Within derived from ABINIT (r2SCAN) and from the RPA on formation and cohesion (on r2SCAN's orbitals), HfSiSe [P4/nmm] is found to have an excess of the RPA's formation energy over the functional's of 0.078 eV per atom.
YMn2B6 [Immm] was studied in DFT (r2SCAN), where its largest atomic moment equals 1.94 μB, its magnetisation equals 0.00 T, its size of the spin polarisation at Fermi level equals 0.00 % and its lead of parallel spins over the best other order equals -134 meV per magnetic atom.
Within r2SCAN, harmonic, Ti3PtN [R-3c] is found to have a lowest optical phonon at Γ (negative if imaginary) by r2SCAN of -30 cm⁻¹, a highest phonon at Γ without the LO shift by r2SCAN of 626 cm⁻¹, a lowest phonon among the waves that double the cell (negative if imaginary) by r2SCAN of 66 cm⁻¹, a most imaginary phonon (negative, or 0 if there is none) by r2SCAN of -30 cm⁻¹ and a top of the phonon spectrum by r2SCAN of 626 cm⁻¹.
AlGa₂Fe₆ [C2/m] was studied in DFT (r2SCAN), where its largest atomic moment equals 2.73 μB, its magnetisation equals 1.58 T, its size of the spin polarisation at Fermi level equals 10 % and its lead of parallel spins over the best other order equals 63 meV per magnetic atom.
Within r2SCAN+rVV10, SbClOF₈ [Pna2₁] is found to have a volume of 14.2 Å³/atom.
AlSb₂S₄Br [C2/m] was studied in diffusion Monte Carlo on cohesion (with LDA's fixed nodes), where its cohesive energy by diffusion Monte Carlo equals 3.40 eV per atom.
Zn2TeSe [P-4m2] was studied in HSE06+D3, where its formation energy equals -0.66 eV/atom.
Within DFT (r2SCAN), the Al₁₃Mn₂ (011̄) surface [P1̄] is found to have a work function of 4.18 eV.
Within r2SCAN+rVV10, CuCdGaS3 [C2221] is found to have a net magnetic moment of 0.00 μB/atom.
Within r2SCAN+rVV10, Sr₂OTe [P4/nmm] is found to have a shear modulus of 21 GPa and a Young's modulus of 56 GPa.
Ru4Pt3 [I4/mmm] was studied in derived from VASP (r2SCAN) and from the RPA on formation and cohesion (on r2SCAN's orbitals), where its excess of the RPA's formation energy over the functional's equals 0.00 eV per atom.
Within DFT (r2SCAN), the Ta₂NdO₆F (001) surface [Imma] (remark: may be polar) is found to have a surface energy of 1.19 J/m2.
Within derived from the RPA on formation and cohesion (on r2SCAN's orbitals), Hf3Se4 [Cmmm] is found to have a heat of formation per weight by the RPA of 0.976 kJ/g.
Ti₂Si₂O₇ [C2/m] was studied in hybrid DFT (HSE06), where its bulk modulus in HSE06 equals 178.8 GPa, its shear modulus in HSE06 equals 75 GPa and its Young's modulus in HSE06 equals 198 GPa.
Within DFT (r2SCAN), CrHfSi [Pnma] (nonmagnetic calculation) is found to have a shear modulus of 109 GPa and a Young's modulus of 273 GPa.
Sr3Cr2O6 [I4/mmm] was studied in r2SCAN+U, where its shear modulus equals 70 GPa and its Young's modulus equals 177 GPa.
Within DFT (r2SCAN), TlNi₆Pr₁₂ [Im3̄] is found to have a formation energy of -0.24 eV/atom.
Within DFT (r2SCAN), GaCo₈Hf₃ [R3m] is found to have a volume of 13.2 Å³/atom.
Within DFT (r2SCAN), D03-ordered AlFe₃ is found to have a formation energy of -0.14 eV/atom. Measurements on it find a formation enthalpy of -0.202 eV/atom (assessed experimental data).
Within DFT (r2SCAN), the GaFeMn (010) surface [Pnma] is found to have a surface energy of 1.86 J/m2.
HfZn₂O₄ [P4₃22] was studied in DFT (r2SCAN), where its shear modulus equals 60 GPa and its Young's modulus equals 161 GPa.
α-SrCN₂ was studied in DFT (r2SCAN), where its bulk modulus equals 57 GPa.
S [P3₂21] was studied in hybrid DFT (HSE06), where its calculated least direct gap equals 3.12 eV.
Within r2SCAN+DMFT at 600 K with a fixed double counting, paramagnetic, VNb₂C₂ [C2/m] is found to have a paramagnet's gap by DMFT of 0.0 eV, a mass enhancement by DMFT of 1.14, an electronic heat capacity coefficient γ by DMFT, per formula unit of 5.5 mJ/(mol K²), a largest instantaneous local moment along one axis by DMFT of 1.72 μB and a paramagnet's largest lasting local moment along one axis by DMFT of 0.11 μB.